According to DFT (PBEsol), CoWSi (space group P3112, trigonal) has a volume of 12.7 Å³/atom.
At the PBE+D4 level, AgInS (space group Pmmm, orthorhombic) (P = 15 GPa) shows a volume of 19.9 Å³/atom.
As measured, Sb2O5 (C2/c) has a volume of 11.37 Å³/atom (diffraction). According to PBE+D3(BJ), antimony pentoxide (space group Cmcm, orthorhombic) has a volume of 14.0 Å³/atom.
According to SevenNet-l3i5 (machine-learned potential), Sn2GeSi3N8 (space group Pm) (-2% biaxial strain in the (001) plane) has a volume of 12.7 Å³/atom.
At the DFT (PBEsol) level, TaScP2 (space group P-6m2, hexagonal) (P-6m2 ordered phase, 5% dissimilar pairs) shows a volume of 17.0 Å³/atom.
According to DFT (PBE), Sr2OCl2 (space group Cmmm, orthorhombic) (P = 3 GPa) has a volume of 23.0 Å³/atom.
At the DFT (PBE) level, Nb2Ta2Li3NaO12 (space group Cm, monoclinic) (+1.5% (001) biaxial strain) shows a volume of 15.3 Å³/atom.
According to DFT (PBEsol), Li3Pt (space group Fm-3m) (remark: doubtful) has a volume of 13.5 Å³/atom.
According to DFT (PBEsol), TaNbO5 (space group Pmn21) (+1.5% biaxial strain in the (010) plane) has a volume of 14.2 Å³/atom.
At the rigid-ion Morse (force field) level, SnGe3O8 (space group Cmmm, orthorhombic) (uniaxial strain ε = -1.5% along [001]) shows a volume of 9.9 Å³/atom.
Experiment gives HfO2 (P21/c) a volume of 11.53 Å³/atom (diffraction). According to r2SCAN meta-GGA, hafnium oxide (space group P42/nmc, tetragonal) has a volume of 10.9 Å³/atom.
At the DFT (PBE) level, Si2CGe (space group R3m) (+1.5% uniaxial strain along [11-20]) shows a volume of 15.5 Å³/atom.
According to DFT (PBEsol), TiWN2 (space group P-3m1) (at 15 GPa) has a volume of 9.3 Å³/atom.
At the SevenNet-l3i5 (machine-learned potential) level, Sn2CuIn (space group Pmma, orthorhombic) shows a volume of 24.9 Å³/atom.
According to SevenNet-l3i5+D3(BJ) (machine-learned potential), RbCsI2 (space group P4/mmm, tetragonal) has a volume of 44.9 Å³/atom.
At the Tersoff (force field) level, GeSi2 (space group Cm) (+0.75% uniaxial strain along [001]) shows a volume of 20.9 Å³/atom.